vdW-DF3-opt1 predicts that Al$_{3}$PdSr in I4mm, #107 has a volume of 20.8 Å³ per atom. DFT-PBEsol predicts that GaIn$_{3}$Sc$_{3}$N$_{7}$ in R3m, #160 (remark: doubtful) has a mean electronic relative permittivity of 10.23 and a long-wavelength refractive index (mean over directions) of 3.199. HSEsol gives Nb3Rh in Fm-3m (remark: doubtful) a mean Fermi velocity of 4.116 10⁵ m/s. DFT-r2SCAN predicts that Mo$_{4}$W$_{5}$ in I4/mmm, #139 (-1% isotropic strain within the (100) plane) has a density of states within about 0.2 eV of the Fermi level of 0.456 states/eV per atom, an energy relative to the unstrained cell of 6.004 meV/atom and a mean in-plane stress, positive in tension of -6.147 GPa. DFT-PBEsol gives Li2GeO3 in P212121 a formation energy of -1.92 eV per atom. CHGNet 0.3.0 (machine-learned potential) gives Al$_{3}$Ni$_{5}$ in Cmmm, #65 (+2% isotropic strain within the (010) plane) (remark: doubtful: it relaxed to a cell whose proportions differ from the given one's by over 8%; without LO-TO splitting) a highest zone-center phonon of 311 cm⁻¹. HSE12s gives AlIn$_{3}$PNSb$_{2}$ in Pm, #6 a volume of 24.7 Å³ per atom. PET-OMat-S (machine-learned potential) predicts that CuRhMg$_{4}$ in I422, #97 (sheared by +4.5% between the [110] and [001] axes) has a lowest optical phonon at the zone centre (negative if imaginary) of 108.0 cm⁻¹. DFT-r2SCAN gives C40 TaSi2 in P6222 (at 10 GPa) (remark: without LO-TO splitting) a highest zone-center phonon of 437 cm⁻¹. Measurements on Ga2Se2Te (I41md) find a volume of 28.26 Å³/atom (diffraction). BLYP predicts that Ga$_{2}$Se$_{2}$Te in I4$_{1}$md, #109 has a volume of 33.3 Å³ per atom. vdW-DF3-opt2 predicts that L12 Al$_{3}$Y has a volume of 19.1 Å³ per atom. r²SCAN+D3(BJ)-ATM+SOC predicts that Ce$_{2}$N$_{2}$Te in P$\bar{3}$m1, #164 has a calculated band gap of 0.36 eV. DFT (LDA) gives GaNiTi$_{2}$ in P4/mmm, #123 a volume of 13.5 Å³ per atom. DFT-HSE06 gives InSeO3F in No. 11 a calculated band gap of 4.41 eV. DFT-PBEsol predicts that AlCuMo$_{3}$Nb$_{3}$ in Pmm2, #25 has a density of 8.760 g/cm³, a mean distance to the nearest neighbour of 2.551 Å, a lattice constant a of 4.971 Å, a lattice constant b of 5.007 Å, a lattice constant c of 5.005 Å and a mean distance from the Cu site to its 12 nearest neighbours of 2.795 Å. DFT (LDA) predicts that NaCuC2 in P4/mmm (-0.5% uniaxial strain along [100]) has a calculated band gap of 1.02 eV.